## La2Ga4O9 [Pbam, no. 55]
DFT (r2SCAN) results
remark: has imaginary modes; without LO-TO splitting
highest phonon wavenumber at q = 0 (without LO–TO splitting): 893 cm^-1

## Bi3AsSe3 [P2_1/m, no. 11]
r2SCAN+rVV10 results
remark: without LO-TO splitting
highest phonon wavenumber at q = 0 (without LO–TO splitting): 180 cm^-1

## lithium metaplumbate (Li2PbO3) [C2/c, no. 15]
DFT (r2SCAN) results
remark: without LO-TO splitting
highest phonon wavenumber at q = 0 (without LO–TO splitting): 570 cm^-1

## AgAuF2 [R-3m, no. 166]
DFT (r2SCAN) results
remark: has imaginary modes; without LO-TO splitting
highest phonon wavenumber at q = 0 (without LO–TO splitting): 446 cm^-1

## FrMnAlF6 [Imma, no. 74]
r2SCAN+U results
remark: has imaginary modes; without LO-TO splitting
highest phonon wavenumber at q = 0 (without LO–TO splitting): 618 cm^-1

## TlAgTeO3 [Iba2]
r2SCAN+rVV10 results
remark: without LO-TO splitting
highest phonon wavenumber at q = 0 (without LO–TO splitting): 727 cm^-1

## TlC3H2Se [P-1, no. 2]
DFT (r2SCAN) results
remark: without LO-TO splitting
highest phonon wavenumber at q = 0 (without LO–TO splitting): 3171 cm^-1

## Ti5GeSb2 [I4/mcm, no. 140]
DFT (r2SCAN) results
remark: without LO-TO splitting
highest phonon wavenumber at q = 0 (without LO–TO splitting): 340 cm^-1

## Cu3NbSe2S2 [Cmm2, no. 35]
DFT (r2SCAN) results
remark: without LO-TO splitting
highest phonon wavenumber at q = 0 (without LO–TO splitting): 423 cm^-1

## Ti3V2W(PO4)6 [R3, no. 146]
r2SCAN+U results
remark: without LO-TO splitting
highest phonon wavenumber at q = 0 (without LO–TO splitting): 1205 cm^-1

## Ba3In2P4 [C2/c, no. 15]
r2SCAN+rVV10 results
remark: without LO-TO splitting
highest phonon wavenumber at q = 0 (without LO–TO splitting): 322 cm^-1

## Gd2BiO2 [I4/mmm, no. 139]
DFT (r2SCAN) results
remark: without LO-TO splitting
highest phonon wavenumber at q = 0 (without LO–TO splitting): 509 cm^-1

## NH4VO(PO4)·H2O [P2_1, no. 4]
r2SCAN+U+rVV10 results
remark: without LO-TO splitting
highest phonon wavenumber at q = 0 (without LO–TO splitting): 3537 cm^-1

## TlYMo2O8 [P-3m1, no. 164]
DFT (r2SCAN) results
remark: has imaginary modes; without LO-TO splitting
highest phonon wavenumber at q = 0 (without LO–TO splitting): 969 cm^-1

## LaAu2O4 [C2/c]
DFT (r2SCAN) results
remark: without LO-TO splitting
highest phonon wavenumber at q = 0 (without LO–TO splitting): 562 cm^-1

## LaSnF7 [P2_1, no. 4]
DFT (r2SCAN) results
remark: without LO-TO splitting
highest phonon wavenumber at q = 0 (without LO–TO splitting): 619 cm^-1

## rhombohedral chromium(III) sulfide
PBEsol+U results
remark: without LO-TO splitting
highest phonon wavenumber at q = 0 (without LO–TO splitting): 367 cm^-1
observed: highest zone-centre phonon = 363.5 cm⁻¹ (powder, Raman)

## K3Fe2O4 [Fdd2, no. 43]
r2SCAN+U results
remark: without LO-TO splitting
highest phonon wavenumber at q = 0 (without LO–TO splitting): 667 cm^-1

## RbMnO2 [P-1, no. 2]
r2SCAN+U results
remark: without LO-TO splitting
highest phonon wavenumber at q = 0 (without LO–TO splitting): 643 cm^-1

## nickel bromide (NiBr2) [R-3m, no. 166]
r2SCAN+U+rVV10 results
remark: without LO-TO splitting
highest phonon wavenumber at q = 0 (without LO–TO splitting): 226 cm^-1

## NbNiIn [F-43m, no. 216]
DFT (r2SCAN) results
remark: without LO-TO splitting
highest phonon wavenumber at q = 0 (without LO–TO splitting): 244 cm^-1

## AgAlSi2O6 [C2/c, no. 15]
DFT (r2SCAN) results
remark: without LO-TO splitting
highest phonon wavenumber at q = 0 (without LO–TO splitting): 1121 cm^-1

## KMgSb [P4/nmm, no. 129]
r2SCAN+rVV10 results
remark: without LO-TO splitting
highest phonon wavenumber at q = 0 (without LO–TO splitting): 271 cm^-1

## BiGaV2O8 [P-3m1, no. 164]
DFT (r2SCAN) results
remark: has imaginary modes; without LO-TO splitting
highest phonon wavenumber at q = 0 (without LO–TO splitting): 971 cm^-1

## Zr6NiGa2 [P-62m]
DFT (r2SCAN) results
remark: has imaginary modes; without LO-TO splitting
highest phonon wavenumber at q = 0 (without LO–TO splitting): 219 cm^-1

## CaMn3O(PO4)3 [P21/m]
r2SCAN+U results
remark: without LO-TO splitting
highest phonon wavenumber at q = 0 (without LO–TO splitting): 1193 cm^-1

## CaPdAsO6 [P312, no. 149]
DFT (r2SCAN) results
remark: without LO-TO splitting
highest phonon wavenumber at q = 0 (without LO–TO splitting): 689 cm^-1

## tungsten disulfide (WS2) [P-6m2, no. 187]
r2SCAN+rVV10 results
remark: without LO-TO splitting
highest phonon wavenumber at q = 0 (without LO–TO splitting): 439 cm^-1
observed: WS2 (P63/mmc): highest zone-centre phonon = 438 cm⁻¹ (at 300 K, by infrared reflectance, on a pressed pellet)

## Cu2Cr3HfS8 [Pmna, no. 53]
DFT (r2SCAN) results
remark: without LO-TO splitting
highest phonon wavenumber at q = 0 (without LO–TO splitting): 394 cm^-1

## CsCaHfF7 [Cmcm]
DFT (r2SCAN) results
remark: has imaginary modes; without LO-TO splitting
highest phonon wavenumber at q = 0 (without LO–TO splitting): 577 cm^-1

## Y3BO6 [Cmc21]
DFT (r2SCAN) results
remark: without LO-TO splitting
highest phonon wavenumber at q = 0 (without LO–TO splitting): 860 cm^-1

## Ba3In(BO3)3 [R-3, no. 148]
DFT (r2SCAN) results
remark: without LO-TO splitting
highest phonon wavenumber at q = 0 (without LO–TO splitting): 1277 cm^-1